We ran DFT-PBEsol on Ni₇PtCoFe₃ (Pmmm, orthorhombic) ((001)-plane biaxial strain: +1%) and found that its cell volume per atom is 11.2 Å³ per atom.

When PtPdY₃La₂ (P-1, triclinic) ((001)-plane biaxial strain: +1.5%) is calculated with DFT-PBEsol, the cell volume per atom is 27.4 Å³ per atom.

We ran SevenNet-l3i5 (machine-learned potential) on SnSrN₂O₈ (C2/m, monoclinic) and found that its cell volume per atom is 12.6 Å³ per atom.

When Mg₆SeS₂Te₃ (P31m, trigonal) is calculated with DFT-HSE06, the cell volume per atom is 28.4 Å³ per atom.

When ordered Mg₀.₅Cd₀.₅Co (P4/mmm, tetragonal) is calculated with mBEEF (remark: not the ground state; doubtful), the cell volume per atom is 15.0 Å³ per atom.

When MgAs₂O₆ (P-31m, trigonal) is calculated with DFT-HSE06, the cell volume per atom is 9.9 Å³ per atom.

When AlCuS₂ (P4₂/m, tetragonal) is calculated with r2SCAN+D3(BJ), the cell volume per atom is 22.3 Å³ per atom. Experiment gives AlCuS2 (I-42d) a volume of 18.57 Å³/atom (diffraction).

When CoLuF₅ (C2/c, monoclinic) is calculated with DFT-r2SCAN, the cell volume per atom is 14.2 Å³ per atom.

When ordered CuGa₀.₅Al₀.₅S₂ (I-4, tetragonal) is calculated with DFT-r2SCAN, the cell volume per atom is 18.5 Å³ per atom.

We ran DFT-PBEsol on RuPt4Ni3Si4 (Pm) and found that its cell volume per atom is 12.8 Å³ per atom.

We ran DFT (LDA) on MnTiAs (P-62m, hexagonal) (up-up-down spin configuration) and found that its cell volume per atom is 13.2 Å³ per atom.

When TaSn₂Sc₃Ca₃O₁₄ (P321, trigonal) (at 12 GPa) is calculated with DFT-HSE06, the cell volume per atom is 12.8 Å³ per atom.

We ran PET-OMAD-S (machine-learned potential) on In₈Ag (I4/mmm, tetragonal) (at 4 GPa) and found that its cell volume per atom is 22.6 Å³ per atom.

When C₂₄H₁₀F₂₄N₁₀Ir₂ (P-1, triclinic) is calculated with r2SCAN+rVV10, the cell volume per atom is 11.7 Å³ per atom.

We ran DFT-PBEsol on SnNi₆Cr (P4/mmm, tetragonal) and found that its cell volume per atom is 11.5 Å³ per atom.

We ran MACE-MPA-0 (machine-learned potential) on Zr₆TiY (P-6m2, hexagonal) and found that its cell volume per atom is 23.3 Å³ per atom.

When CSe₂ (Pnma, orthorhombic) (at 8 GPa) is calculated with CHGNet 0.3.0+D3(BJ) (machine-learned potential) (remark: doubtful: it relaxed to a cell whose proportions differ from the given one's by over 8%), the cell volume per atom is 18.5 Å³ per atom.

When In₂Ge₂S₇ (Fd-3m, cubic) (at 6 GPa) is calculated with DFT-PBEsol, the cell volume per atom is 19.0 Å³ per atom.

We ran MACE-MPA-0 (machine-learned potential) on CuCaO₂ (Cmmm, orthorhombic) (at 16 GPa) and found that its cell volume per atom is 10.8 Å³ per atom.

When AlRu₉ (P-6m2, hexagonal) is calculated with DFT-r2SCAN, the cell volume per atom is 13.6 Å³ per atom.

We ran DFT-HSE06 on C14 Laves phase Cr₂Ti and found that its cell volume per atom is 13.0 Å³ per atom. In experiments on it, the volume is 14.05 Å³/atom (diffraction).

When TbTe (Fm-3m, cubic) ((110)-plane biaxial strain: +1%) is calculated with MACE-MPA-0 (machine-learned potential), the cell volume per atom is 29.8 Å³ per atom. Experiment gives unstrained TbTe (Fm-3m) a volume of 28.89 Å³/atom (diffraction).

We ran Stillinger-Weber (force field) on Cd3HgTe4 (Fmm2) (+1.5% uniaxial strain along [110]) and found that its cell volume per atom is 34.1 Å³ per atom.

We ran DFT-r2SCAN on Ga₂InBSb₄ (R3m, rhombohedral) and found that its cell volume per atom is 27.7 Å³ per atom.